Calculated properties

According to DFT (PBEsol), the Ga-Li compound Ga₃Li (Pm3̄m, No. 221) ((111) in-plane biaxial strain of -2.4%) has a lowest zone-centre optic mode frequency (negative when imaginary) of 97.50 cm-1. Experiment gives SiO2 (P42/mnm) an optical gap of 8.75 eV (single crystal, 290 K, optical absorption threshold). According to DFT (PBEsol), stishovite (SiO2) (P42/mnm) has a computed bandgap of 5.15 eV. At the DFT (PBE) level, chromium platinum sulfide (CrPtS₄) (P2/m, No. 10) (uniaxial strain ε = -1.5% along [001]) shows a magnetic moment of 0.42 μB per atom. According to DFT (PBEsol), a free-standing 2D crystal of W₂S₃Se has a computed bandgap of 1.84 eV. At the r2SCAN+rVV10 level, lead zinc fluoride (Pb₂ZnF₆) (I4/mmm, No. 139) shows a computed bandgap of 4.03 eV. At the DFT-LDA level, a free-standing 2D crystal of indium gallium sulfide (InGaS₂) (at the lattice parameters of InGaSe₂) (remark: doubtful) shows a hole eff. mass (directional harmonic avg.) of 2.050 m_e. At the SevenNet-0 (machine-learned potential) level, VFeC (P3m1) (at 8 GPa) shows a V/N of 10.0 Å^3/atom. At the HSE06@PBE level, SnHf₂GeO₈ (Immm, No. 71) (P = 7.5 GPa) shows a computed bandgap of 4.03 eV. At the GFN1-xTB (tight binding) level, rock-salt indium monoarsenide shows an energy relative to wurtzite of -369.4 meV per atom. According to WC, Ti2CoAl3 (P4mm) (at 2.5 GPa) has a V/N of 14.3 Å^3/atom. At the DFT (PBE) level, TiZr₆GeO₁₆ (C2, No. 5) shows a ΔE_f of -3.17 eV atom⁻¹. According to PET-OMat-S (machine-learned potential), Hf2ZrTiN4 (P2/m) (+2% biaxial strain in the (001) plane, other dimensions held) has an E_strained − E_unstrained of 14.96 meV per atom and a mean biaxial stress (tension positive) of 10.16 GPa.